{"compound": "AlCV2 MAX phase", "system": "-1.5% biaxial strain in the (10-10) plane", "experiment": "unstrained AlCV2 (211 MAX phase, P63/mmc): density = 4.8 g/cm³; unstrained AlCV2 (P63/mmc): a = 2.91, c = 13.14 Å (powder, XRD)", "method": "r²SCAN", "lattice constant c [Å]": 12.92, "density [g/cm³]": 5.056, "mean distance to the nearest neighbour [Å]": 2.168, "shortest distance from V to its first shell of neighbours [Å]": 1.996, "longest distance from V to its first shell of neighbours [Å]": 2.014, "strain normal to the (10-10) plane [%]": 0.876}
{"compound": "trigonal SZn", "space_group": "P3m1", "experiment": "SZn (β, zincblende, F-43m): band gap = 3.84 eV", "method": "PBEsol+D3(BJ)", "calculated smallest direct gap [eV]": 1.960}
{"compound": "Cu2CoIrS4", "space_group": "Pm", "method": "HSE06", "remark": "doubtful", "formation energy [eV/atom]": -0.48}
{"compound": "monoclinic MoP2", "space_group": "C2/m", "system": "+1.5% biaxial strain in the (001) plane", "method": "HSE06", "volume [Å³/atom]": 14.6}
{"compound": "cubic CoMnNiTl", "space_group": "F-43m", "system": "on the lattice of MnCoNiSn", "method": "PBEsol", "magnetic moment [μB/atom]": 1.24}
{"compound": "RhPt2Cd", "space_group": "C2/m", "method": "PBEsol", "volume [Å³/atom]": 15.3}
{"compound": "CuBiOTe", "space_group": "P4/nmm", "system": "-0.75% uniaxial strain along [100]", "experiment": "unstrained CuBiOTe (P4/nmm): band gap = 0.4 eV (approximate value)", "method": "vdW-DF-cx", "calculated band gap [eV]": 0.00}
{"compound": "Cu2In", "space_group": "Cmcm", "method": "WC", "density of states within about 0.2 eV of the Fermi level [states/eV per atom]": 0.275}
{"compound": "rhombohedral CsNbO3", "space_group": "R3m", "method": "r²SCAN", "remark": "doubtful", "hole mass (harmonic mean over directions) [m_e]": 2.383}
{"compound": "hexagonal Ga2Mn", "space_group": "P6/mmm", "method": "optPBE-vdW", "volume [Å³/atom]": 15.8}
{"compound": "Pb2MgSSe2", "space_group": "Imm2", "method": "r²SCAN", "lowest optical phonon at the zone centre (negative if imaginary) [cm⁻¹]": -34.04, "mean electronic relative permittivity": 11.16, "long-wavelength refractive index (mean over directions)": 3.341}
{"compound": "orthorhombic AlInRaTe4", "space_group": "I222", "system": "+1.2% uniaxial strain along [100]", "method": "PBEsol", "energy relative to the unstrained cell [meV/atom]": 0.732, "uniaxial stress, positive in tension [GPa]": 0.539}
{"compound": "LaNi2As2", "space_group": "P-3m1", "method": "AM05", "formation energy [eV/atom]": -0.74}
{"compound": "Cs3K3TeS2Se3", "space_group": "R3", "method": "HSE06", "density [g/cm³]": 3.192, "mean distance to the nearest neighbour [Å]": 2.905, "lattice constant a [Å]": 9.322, "lattice constant c [Å]": 19.59, "mean distance from Cs to its 12 nearest neighbours [Å]": 4.128}
{"compound": "tetragonal AuBr2Cs3", "space_group": "I4/mmm", "method": "HSE06", "calculated smallest direct gap [eV]": 3.315}
{"compound": "rhombohedral LiN3", "space_group": "R-3m", "method": "PBEsol", "calculated smallest direct gap [eV]": 4.115}
{"compound": "tetragonal Bi2Li2MgZn", "space_group": "P-4m2", "system": "on the lattice of Li2MgZnSb2", "method": "HSE06", "mean distance to the nearest neighbour [Å]": 2.803, "mean distance from the Bi site to its 8 nearest neighbours [Å]": 2.814}
{"compound": "tetragonal Cl2F2InNa", "space_group": "P4/mmm", "method": "PBEsol", "electron effective mass [m_e]": 0.35}
{"compound": "tetragonal As2CaCs2Mg", "space_group": "P-4m2", "method": "PBEsol", "electron effective mass [m_e]": 0.19}
{"compound": "orthorhombic AlIn3PSb3", "space_group": "Amm2", "method": "HSE06", "volume [Å³/atom]": 31.1}
{"compound": "GaO", "space_group": "Imm2", "system": "-0.5% uniaxial strain along [010]", "method": "vdW-DF3-opt1", "volume [Å³/atom]": 15.1}
{"compound": "hexagonal Cu4Sn2Ti3", "space_group": "P-62m", "method": "PBEsol", "formation energy [eV/atom]": -0.17}
{"compound": "Sr3ZnGa3Si2", "space_group": "P-62m", "method": "r²SCAN", "density [g/cm³]": 4.705, "mean distance to the nearest neighbour [Å]": 2.867, "lattice constant a [Å]": 7.287, "lattice constant c [Å]": 4.556, "mean distance from the Ga site to its 12 nearest neighbours [Å]": 3.199}
{"compound": "orthorhombic LiO8", "space_group": "F222", "method": "SevenNet-l3i5 (machine-learned potential)", "formation energy [eV/atom]": -0.28}